[DFT (PBE)] Co2NiCu3 (space group P-3m1): DOS near EF (about ±0.2 eV) = 0.813 states/eV per atom, spin polarization around the Fermi energy = -60.68 %, maximum spin magnetic moment on a single atom = 1.642 μB
[DFT (PBE)] akimotoite (MgSiO3), +3% isotropic strain within the (0001) plane: E_strain = 25.36 meV/atom, average in-plane normal stress (+ tensile, − compressive) = 14.30 GPa
[DFT-LDA] ScBN2 (space group Pna21): mean atomic volume = 9 Å³ per atom
[rev-vdW-DF2] WO2F2 (space group Pmc21) (remark: doubtful): electron effective mass = 0.78 mₑ
[DFT (PBEsol)] YAg2P2 (space group I4/mmm): DOS near EF (about ±0.2 eV) = 0.381 states/eV per atom
[DFT (PBEsol)] 27R-SiC, +2.4% isotropic strain within the (0001) plane: hole effective mass mh* harmonically averaged over directions = 0.508 mₑ, E_strain = 20.94 meV/atom, average in-plane normal stress (+ tensile, − compressive) = 12.96 GPa; vs expt.: unstrained SiC (alpha, wurtzite, P63mc): hole mass 1 m_e (300 K)
[DFT (PBE)] defect stannite ZnIn2Se4: mass density = 5.119 g/cm^3, average nearest-neighbor distance ⟨dNN⟩ = 2.536 angstrom, lattice parameter a = 5.859 angstrom, unit-cell edge length c = 11.54 angstrom, average distance from the Zn site to its 4 nearest neighbors = 2.498 angstrom; vs expt.: a = 5.71, c = 11.449 Å (defect zincblende, MgIn2Te4 type); ZnIn2Se4 (defect chalcopyrite, I-4): density 5.44 g/cm³
[DFT (PBEsol)] ordered Sb2Se0.75Te0.25 (space group P3m1) (remark: doubtful): DOS near EF (about ±0.4 eV) = 0.447 states/eV per atom
[revPBE] Mg2GeSe6S, sheet: electron affinity (EA) = 4.5 eV
[PET-OMat-S (machine-learned potential)] CuHfTiP3 (space group Pmm2): mean atomic volume = 16 Å³ per atom
[PW91] spinel CoRh2O4, external pressure of 2 GPa: net magnetization = 0.4 Bohr magnetons per atom
[PBE+U] NdGd2AlO6 (space group Cmc21): lattice parameter a = 9.059 angstrom, unit-cell edge length b = 11.45 angstrom, unit-cell edge length c = 5.514 angstrom
[revPBE] ZrSi (space group Cmmm): DOS near EF (about ±0.2 eV) = 0.469 states/eV per atom, mean Fermi velocity ⟨vF⟩ = 4.360 10⁵ m/s
[AM05] BiSb (space group P2/c): calculated electronic band gap = 0.0 eV
[MACE-MPA-0 (machine-learned potential)] AlIn3PAs3 (space group Pm), at 6 GPa: mean atomic volume = 25 Å³ per atom
[CHGNet 0.3.0 (machine-learned potential)] ZrMoC2 (space group R-3m), uniaxial strain ∥ [0001]: -3.6%, transverse dimensions constant: E_strain = 15.33 meV/atom, applied uniaxial stress (σ > 0 for tension) = -12.26 GPa
[r2SCAN+rVV10] MnFeCo3Ni3 (space group P-4m2): net magnetization = 1.7 Bohr magnetons per atom
[DFT (PBE)] ZnSO4 (space group F-43m), external pressure of 1.5 GPa: mean atomic volume = 20 Å³ per atom; vs expt.: ZnSO4 (Pnma) at ambient pressure: volume 11.55 Å³/atom (diffraction)
[r2SCAN meta-GGA] ordered SnS0.25Se0.25Te0.5 (space group Pm): electron effective mass = 0.21 mₑ
[r2SCAN+rVV10] ordered GaAs0.5Sb0.5 (space group R3m), +4.5% uniaxial deformation along [0001]: DOS near EF (about ±0.2 eV) = 0.023 states/eV per atom
[DFT (PBE)] PrTiO3 (space group R-3c), +2% isotropic strain within the (0001) plane: DOS near EF (about ±0.2 eV) = 1.339 states/eV per atom, spin polarization around the Fermi energy = 74.69 %, maximum spin magnetic moment on a single atom = 2.149 μB, E_strain = 12.69 meV/atom, average in-plane normal stress (+ tensile, − compressive) = 4.746 GPa; vs expt.: unstrained PrTiO3 (phase not stated): ordered moment 1.35 μB (for Pr, 7 K, neutron diffraction)
[revPBE] Cu2TlS2 (space group I4/mmm): DOS near EF (about ±0.2 eV) = 0.715 states/eV per atom
[DFT (PBEsol)] ordered CdTe0.5S0.5 (space group P4/mmm) (remark: without LO-TO splitting): maximum zone-center phonon frequency (no LO-TO splitting) = 169 1/cm
[optB86b-vdW] CdSnO2 (space group P4mm) (remark: doubtful: it includes the strain energy of another functional's geometry): heat of formation = -1.1 eV atom⁻¹